O⁺ fragment ion production via e⁻ + TeOF3 → TeF3 + O⁺ + 2e⁻ in the gas phase | r2SCAN-D4//ωB97X-D3(BJ) (remark: not checked against measurements) | thermochemical onset at 0 K 16.83 eV
polar orthorhombic HfO2 (space group 29) with cation-site Al at 6.25% and compensating O vacancies on 1.56% of the O sublattice, (111)-oriented film, ε = 0% (biaxial), one Hf30Al2O63 special quasirandom structure, monodomain, x1 along the long cell axis, x3 along P referenced to fluorite | LDA (remark: not checked against measurements) | C44 76 GPa | C55 74 GPa | C66 114 GPa
HfZrO4 [Pc], F on O's site, an ordered alloy, in its lowest form at each charge | HSE06 (remark: not checked against measurements) | acceptor ionization energy (−/0) 5.34 eV | pressure dependence of the (0/-1) level above E_V, d(E_T − E_V)/dP 11 meV/GPa | pressure coefficient of the depth of the (0/-1) charge transition level below the conduction band edge 0 meV/GPa
AlV2C [P63/mmc, no. 194], Co_V | r²SCAN | local magnetic moment on Co 1.16 μB | defect relaxation volume -1.6 Å^3 | minimum Co-C distance 2.01 Å
OH-covered Cu2O(100) (5.6 bridging OH per nm²), a model for native Cu oxide, reaction Ru(acac)2(CO)2 → Ru(acac)(CO)2* + acac* (Ru(acac)2(CO)2 = bis(acetylacetonato)dicarbonylruthenium), 1.43 nm² surface unit cell, gas-phase pressure of 10 Pa | transition-state theory on rev-vdW-DF2//r2SCAN+rVV10 (remark: this method missed its lab check on sticking probabilities; a lower path may exist; the product can fall back, so it assumes a further step that takes 1 s; with estimated vibrations) | log10(net TOF / s⁻¹) at 150 °C, without competing reactions -18.1 | log10(net TOF / s⁻¹) at 250 °C, without competing reactions -17.8 | log10(net TOF / s⁻¹) at 350 °C, without competing reactions -17.6 | log10(net TOF / s⁻¹) at 450 °C, without competing reactions -17.5
O-precovered Ru(0001) (0.25 ML, hcp sites, 2×2), C atom (bonded to 3 H and Si; one of 3 alike) of intact adsorbed SiMe3Cl, surface concentration Γ = 0.99 nm⁻² | r2SCAN on r2SCAN+rVV10 geometries (remark: at best metastable, as a reacted form is lower; the hole is probably overscreened in this small cell) | Bader charge of C with the core hole (hole charge included) -1.44 e | core-hole-induced increase in the adsorbate's Bader electron count (overestimates CT) 0.27
polar orthorhombic (Pca21) Hf0.5Zr0.5O2 with Ce on 3.12% of the cation sites, stress-free, one quasi-random Zr16Hf15CeO64 cell, uniform polarization reversal with oxygen crossing the cation planes, through Pbcm | r²SCAN (remark: not checked against measurements) | transition-state energy for polarization switching, relative to the initial polar state 159.5 meV per formula unit | energy difference between the reversed and initial states at fixed dopant positions 0.0 meV per formula unit | c-axis spontaneous polarization, half the polarization change on switching 69.2 μC/cm²
reaction HCl* → Cl* + H* on Ni/Si-terminated NiSi(111) precovered with 3.5 Cl per nm², surface cell area 1.16 nm² | r2SCAN+rVV10//rev-vdW-DF2 (remark: not checked against measurements; the layer rearranges into a higher form than its reference, and a lower one may exist) | reaction energy for separately adsorbed reactants and products -1.10 eV
Al-terminated RuAl(100) surface with one Al atom at 2.8 Å depth replaced by Mo | r2SCAN+rVV10 on rescaled rev-vdW-DF2 geometries (remark: the same calculation in rev-vdW-DF2 missed its lab check on pure metals) | substitutional energy of Mo at the Al site (μ_Mo and μ_Al from the pure solids) 0.86 eV | impurity segregation energy, E(this site) − E(same site type 5.8 Å deep) 0.31 eV
(010)-oriented 180° domain boundary in polar orthorhombic Hf0.917Y0.042Nb0.042O2, space group Pca2_1, tetragonal component conserved, polar layers matched across the boundary, one sample of random alloy disorder on 216 sites | r2SCAN+rVV10 (remark: not checked against measurements; the walls aren't all flat) | domain-wall energy 385 mJ/m² | mean barrier for the wall to move one step, held flat (with oxygen staying in its cation tetrahedron) 90 mJ/m²
a-In–Ga–Zn–O with cation ratio In:Ga:Zn = 2:1:3, O atom (bonded to 3 In and 1 Zn; 3.58 Å from the defect) at interstitial H (charge +1; as a hydroxyl; nearest metals Zn at 2.3 Å, Zn at 2.3 Å, Zn at 2.7 Å, Zn at 2.7 Å and Ga at 2.8 Å) | HSE06 on r2SCAN geometries (remark: such values missed their lab check; a learned potential made the glass) | ¹⁷O quadrupole coupling constant (C_Q) 1.62 MHz
the reactant complex of the gas-phase reaction Si(OCH3)3(CH2CH2CH3) + Si(OH)(CH3)(OSiH3)2 → Si(CH3)(OSiH3)2(OSi(OCH3)2(CH2CH2CH3)) + CH3OH, singlet; second reactant: a molecular model of a silanol beside a methyl; surface modeled: a low-k organosilicate | PW6B95-D3(BJ)//ωB97X-D3(BJ) (remark: not checked against measurements) | enthalpy at 298 K with respect to the infinitely separated reactants -50.7 kJ mol⁻¹
alpha-Al2O3 [R-3c, no. 167], Mn_Al, defect charge -1, spin moment 5 μ_B, concentration 1·10²⁰ cm⁻³, neglecting scattering by free electrons and holes | r2SCAN + T-matrix and Boltzmann transport (remark: this method missed its lab check on dopants that give free carriers; the defect's scattering is probably a little low; leaves out scattering by the defect's spin or reorientation) | average phonon-defect scattering rate at 2 THz 0.31 ns⁻¹ | average phonon-defect scattering rate at 3 THz 2.2 ns⁻¹ | average phonon-defect scattering rate at 4 THz 15 ns⁻¹ | average phonon-defect scattering rate at 6 THz 170 ns⁻¹ | average phonon-defect scattering rate at 8 THz 99 ns⁻¹ | average phonon-defect scattering rate at 12 THz 120 ns⁻¹
gas-phase reaction GeMe4 + H2S → GeMe3(SH) + CH4 | PBE0-D3(BJ) (remark: not checked against measurements; the barrier from the reactants' complex may be much higher) | enthalpy of activation, ΔH‡, at T = 298 K for a single step, with separated reactants as the zero of enthalpy 187.7 kJ mol⁻¹ | single-step activation entropy from isolated reactants at T = 298 K, p = 1 bar -133 J/(mol K)
ligand exchange between NbBr5 and SiH3N(CH3)2 to give Nb(N(CH3)2)Br4 and SiH3Br in the gas phase | transition-state theory with Eckart tunneling on ωB97M-V//ωB97X-D3(BJ) (remark: not checked against measurements) | log10 of the reaction efficiency k/k_coll at 100 °C in the high-pressure limit -10.8 | log10 of the reaction efficiency k/k_coll at 200 °C in the high-pressure limit -10.0 | log10 of the reaction efficiency k/k_coll at 300 °C in the high-pressure limit -9.5 | log10 of the reaction efficiency k/k_coll at 400 °C in the high-pressure limit -9.1
the reaction SiCl2I2* → SiClI2* + Cl* on Si-terminated tetragonal WSi2(112) | harmonic transition-state theory on r2SCAN+rVV10//rev-vdW-DF2 (remark: the same calculation in rev-vdW-DF2 missed its lab check on barriers; further bonds break past the saddle) | base-10 logarithm of the per-site reverse rate constant in s⁻¹ at 300 °C and unit coverages -2.0 | log10 of the reactive uptake coefficient per gas-surface collision at T = 300 °C 0.0
hexagonal CdS, Ge_Cd | r2SCAN+rVV10 with HSE06 band edges (remark: a further charge may be stable) | upper limit of the stable charge-state range 2 e | lowest stable defect charge state 0.00 e
amorphous SiO2 with 4.1 F per nm², RuO4 adsorbed, 1.45 nm² cell, gas at 10 Pa | transition-state theory on r2SCAN+rVV10 (remark: not checked against measurements; one patch of a glass that a learned potential made; the slab has a lower form) | log10(equilibrium coverage) of the molecularly adsorbed species at 250 °C, as a fraction of sites and with reactions neglected -7.0
single Cl-for-O substitution in an amorphous oxide with cation composition In:Ga:Zn = 3:1:1, O site with Ga–O = 1.87 Å and In–O = 2.18, 2.25, 2.30 Å before defect formation, E_F = E_CBM, chemical potentials from ½Cl2 and ½O2 | HISS (remark: a learned potential made the glass; not checked against measurements; one site in one model) | formation energy at charge +1 3.04 eV
amorphous In-Ga-Zn oxide (In:Ga:Zn = 4:1:1), In atom (neighbours O at 2.07, 2.16, 2.18, 2.23 and 2.27 Å; nearest metal In at 3.19 Å; 2.17 Å from the defect) at an O vacancy (charge +1; the missing O was bonded to 4 In; nearest metals In at 2.2 Å, In at 2.2 Å, In at 2.3 Å, In at 2.7 Å and In at 3.8 Å) | HSE06 on r2SCAN geometries (remark: not checked against measurements; a learned potential made the glass; it may ionize in a larger cell; this method's Ga and In couplings were 30 to 70% too small in two measured radicals; the isotropic part lacks core polarization; this form is never the stable one in HSE06) | ¹¹⁵In isotropic hyperfine coupling constant 836 MHz | A_min(¹¹⁵In) (hyperfine principal value of smallest magnitude) 815 MHz | intermediate-magnitude principal value of the ¹¹⁵In hyperfine tensor 816 MHz | largest-magnitude principal value of the ¹¹⁵In hyperfine tensor 877 MHz
dissociation of adsorbed SiHF3 into adsorbed SiHF2 and an adsorbed F atom on Si-terminated MnP-type RhSi(011) (axes b < a < c) | harmonic transition-state theory on RPBE//rev-vdW-DF2 (remark: only an estimate, as no saddle converged) | base-10 logarithm of the per-site reverse rate constant in s⁻¹ at 300 °C and unit coverages 4.0 | log10 of the reactive uptake coefficient per gas-surface collision at T = 300 °C -6.4
LaMg2Cu9 [P63/mmc], r2SCAN structure | LAK + Boltzmann transport with a constant mean free path (remark: not checked against measurements) | [ρ(B) − ρ(0)]/ρ(0) (orbital, B ⊥ J, mean of three axes, Bλ = 100 T nm) 8.4 % | [ρ(B) − ρ(0)]/ρ(0) (orbital, B ⊥ J, mean of three axes, Bλ = 1000 T nm) 150 % | longitudinal orbital MR ratio [ρ(B) − ρ(0)]/ρ(0) at Bℓ = 100 T nm, three-axis mean 2.9 % | longitudinal orbital MR ratio [ρ(B) − ρ(0)]/ρ(0) at Bℓ = 1000 T nm, three-axis mean 35 %
(0001) surface of β-Si3N4 terminated by OH (6.0 nm⁻²) and NH (6.0 nm⁻²), etch step (*N)2(*NH)SiF + H2O(g) → (*N)2SiF(OH)···*NH2 (H2O adding across the Si-N back bond (to *NH)), 1.50 nm² surface cell | HSE06-D3(BJ)//r2SCAN+rVV10 with a CCSD(T) cluster correction (remark: not checked against measurements; the surface is metastable, as it has a lower form) | adsorption energy ΔE_ads of the unreacted species (more negative = more strongly bound) -0.53 eV | product energy minus the sum of the isolated reactant energies 0.70 eV
gas-phase dissociation HfCl3(dmp) → HfCl2(dmp) + Cl, dmp: 3-dimethylaminopropyl | ωB97M-V//ωB97X-D3(BJ) (remark: not checked against measurements) | BDE(0 K) 5.39 eV
a shorted capacitor of polar (Pca21) Hf0.5Zr0.5O2 (001) between RuAl(110) electrodes, 8 cation planes thick, ordered alloy, CsCl-type RuAl strained to fit the film, abrupt single-domain model, polarization counted from cubic fluorite, polarized from bottom to top, with one O vacancy in the outermost layer at the bottom interface, one per 79 Å², neutral cell, planes counted from the interface that the polarization points away from | r2SCAN+rVV10 (remark: not checked against measurements) | change in band position relative to the Fermi level in cation plane 7 on introducing the defect -0.02 eV | change in band position relative to the Fermi level in cation plane 8 on introducing the defect -0.01 eV
an isolated pair of neutral Li and Kr atoms, lowest electronic state found, classical scattering by the repulsive part of the potential, Kr striking Li at rest, by laboratory energy | scalar-relativistic r2SCAN (remark: not checked against measurements) | S_n(E = 1307 eV) 381 eV Å² | S_n(E = 3922 eV) 549 eV Å² | S_n(E = 13075 eV) 730 eV Å² | S_n(E = 39224 eV) 793 eV Å²
WC(41-52) twin GB (WC prototype) | PBEsol (remark: not checked against measurements) | W_sep (work of separation) 4.76 J/m2
polar orthorhombic ZrO2 (space group 29) with cation-site Ba at 3.12% and compensating O vacancies on 1.56% of the O sublattice, (111) film, +1% biaxial strain, one Zr31BaO63 SQS, lowest-barrier unconstrained switching path found, 32 f.u. | HSE06 on r2SCAN+rVV10 geometries (remark: not checked against measurements) | transition-state energy for polarization switching, relative to the initial polar state 40.0 meV per formula unit
W [Im-3m, no. 229], [1-10]-oriented step edge on the (110) face, 9-fold coordinated W atom (neighbors within 3.28 Å) on the stepped (3 3 -2) surface with 4.7 Å wide terraces and unreconstructed single-layer steps | PBEsol | displacement Δz from the ideal bulk site along the outward normal of the vicinal surface -0.12 Å | average bond length change relative to bulk -2.3 % | occupied d-band center relative to the Fermi level -2.47 eV
a-HfO2 (6.7 OH/nm²), C atom (bonded to 2 H and 2 C; 0.3 Å above the adsorbate-free surface's top heavy atom) of intact adsorbed BuSH, surface concentration Γ = 0.84 nm⁻² | PBEsol ΔSCF on r2SCAN+rVV10 geometries (remark: not checked against measurements; one small patch, and a learned potential made the glass) | core-level C 1s binding-energy shift (relative to C bonded to 2 H and 2 C in gaseous BuSH, 1.52 and 1.53 Å from its heavy neighbours) -0.99 eV
Li2Ni12P7 [P-6] | r²SCAN | a-axis lattice constant 8.935 Å | c 3.514 Å [experimental value: a = 9.037, c = 3.584 Å (diffraction)]
B- and P-doped silica glass with B:P:Si = 3:2:14 (simulated as Si28B6P4O75), one Ne atom, most stable location in one simulation box, center-to-nearest-atom distance in undisturbed glass: 3.09 Å, shortest contact: Ne···O 3.09 Å | PBE0-D3(BJ) on r2SCAN+rVV10 geometries (remark: not checked against measurements; the glass is a bond-switching model) | solution energy E_sol (gas-phase reference, negative = bound) -0.08 eV